Computed values

| Compound | Symmetry | System | Method | Remark | Result | measured |
|---|---|---|---|---|---|---|
| MoHfN₂ | P6̄m2, #187 | Va_N (q = 0) center (next to 3 Hf and 2 Mo), 32-atom supercell, referenced to the pure elements | r2SCAN | - | defect formation enthalpy ΔH_f 2.09 eV | - |
| TaTiC₂ | Pmm2, #25 | Va_C (q = 0) center (next to 2 Ta and 4 Ti), 32-atom supercell, referenced to the pure elements | SevenNet-l3i5 (machine-learned potential) | - | defect formation enthalpy ΔH_f -0.70 eV | - |
| SnGeBi4Te8 | Cm | sheet, 1 layer | PBEsol+D3(BJ) | - | calculated smallest direct gap 0.504 eV | - |
| NiCo₂Fe₃ | P3̄m1, #164 | - | PBE | - | calculated energy gap 0.00 eV | - |
| Rh₄ZnMgO₈ | F4̄3m, #216 | - | PBE | - | birefringence (n_e − n_o) 0.000 | - |
| AlGa₄As₅ | R3m, #160 | - | PBE | - | heat of formation -0.37 eV/atom | - |
| (112̄0) In₂NP surface | P3m1, #156 | film 7.8 angstroms in thickness | PBE | - | γ_surf 0.38 J/m^2 | - |
| Ti2CN | P4/mmm | Se substituting for C, 1 in 8 | PBEsol | - | ΔE_sub 2.82 eV | - |
| (112̄0) CuPt-type AlInP₂ surface | - | film 8.0 angstroms in thickness | LDA | - | electron affinity (EA) 4.36 eV | - |
| (101̄0) wurtzite zinc oxide surface | P6₃mc, #186 | film 11.2 angstroms in thickness | HSE06@PBE | - | electron affinity (EA) 4.77 eV | electron affinity = 4.6 eV ((10-10) face) |
| wulfenite (PbMoO4) | I41/a | - | PBE | - | a 5.509 Å; c-axis lattice parameter 12.31 Å; ρ 6.525 g/cm3; mean nearest-neighbor separation 1.932 Å; smallest interatomic separation 1.786 Å | a = 5.41, c = 12.08 Å, density = 6.95 g/cm³ (tetragonal 4/m, single crystal) |
| (110) Zn₃SO₂ surface | Cmc2₁, #36 | film 5.1 angstroms in thickness | rev-vdW-DF2 | - | ionisation energy 6.43 eV | - |
| C₃Si₂ | R3m, #160 | Va_C (q = 0) center (site 3 of 6), 40-atom supercell, Si-rich conditions | SevenNet-l3i5 (machine-learned potential) | - | defect formation enthalpy ΔH_f 0.02 eV | - |
| NbTiZrN₃ | Imm2, #44 | Va_Nb (q = 0) center, 30-atom supercell | PBEsol | - | near-Fermi-level density of states (DOS, window half-width ≈ 0.4 eV) 0.365 states/eV per atom | - |
| (010) VTaO₅ surface | P2₁/m, #11 | film 7.5 angstroms in thickness | SevenNet-l3i5 (machine-learned potential) | - | γ_surf 0.54 J/m^2 | - |
| WNbS₄ | Pmma, #51 | atomically thin sheet, layer number N = 1 | PBEsol | - | near-Fermi-level density of states (DOS, window half-width ≈ 0.2 eV) 0.454 states/eV per atom | - |
| CrMoN2 | P63/mmc | - | revPBE | - | near-Fermi-level density of states (DOS, window half-width ≈ 0.4 eV) 0.598 states/eV per atom | - |
| CdZnSeS | Pm, #6 | - | revPBE+D3 | doubtful: it includes the strain energy of another functional's geometry | heat of formation -0.69 eV/atom | - |
| GaAgKCsF₆ | F4̄3m, #216 | - | r2SCAN | doubtful | harmonic average of the effective mass of holes over crystal directions 2.651 m_e | - |
| BaAl4 | I4/mmm | (100) surface, 9.1 Å film | PBEsol | - | calculated energy gap 0.00 eV | - |
| HfSnS4 | P3m1 | As substituting for S (site 1 of 4), 1 in 16 | LDA | doubtful | total magnetic moment per cell 0.142 μB; maximum local spin moment 0.019 μB | - |
| (112̄0) Cu₂AsBr surface | P3m1, #156 | film 7.1 angstroms in thickness | PBEsol | - | mean nearest-neighbor separation 2.309 Å; slab thickness d between the centres of the outermost atoms 6.268 Å; smallest interatomic separation 2.266 Å | - |
| (010) VHfSi₄ surface | Amm2, #38 | film 7.1 angstroms in thickness | PBE | - | E_vac − E_F 4.55 eV | - |
| Al₃GaMg₂O₈ | P1, #1 | Va_Mg (q = 0) center (site 2 of 2), 28-atom supercell | r²SCAN+D4 | - | total magnetic moment per cell 2 μB; maximum local spin moment 0.517 μB | - |